Within r2SCAN+D3(BJ), C6H2B2Cl2O4 [P-1] (at 2 GPa) is found to have a lowest optical phonon at the zone centre (negative if imaginary) of 78.95 cm⁻¹. Within PET-OMat-S (machine-learned potential), CoPdZnO4 [Imma] (remark: without LO-TO splitting) is found to have a highest zone-center phonon frequency of 598 cm-1. Within EAM (force field), Au3Cu2 [R-3m] is found to have a bulk modulus of 155 GPa. Lu2Pt5Si2 [P4/mmm] was studied in rev-vdW-DF2, where its density of states within about 0.2 eV of the Fermi level equals 0.339 states/eV per atom. Within r2SCAN, SiGe5 [P21/m] is found to have a mean electron effective mass of 0.11 m_e. In experiments on unstrained NbSe2 (P-6m2), the volume is 21.56 Å³/atom (diffraction). 1T-NbSe2 [P-3m1] (-1.2% uniaxial strain along [11-20]) was studied in HSE06+D3(BJ), where its volume equals 19.8 Å³/atom. Within optB88-vdW, tetragonal WO3 [P4/ncc] (+3.6% uniaxial strain along [100], other dimensions held) is found to have a hole mass (harmonic mean over directions) of 1.623 m_e. SiO2 [P21] (+4.5% shear strain between [100] and [010]) was studied in LDA, where its hole mass (harmonic mean over directions) equals 2.286 m_e, its energy relative to the unstrained cell equals 1.971 meV/atom and its shear stress equals 1.083 GPa.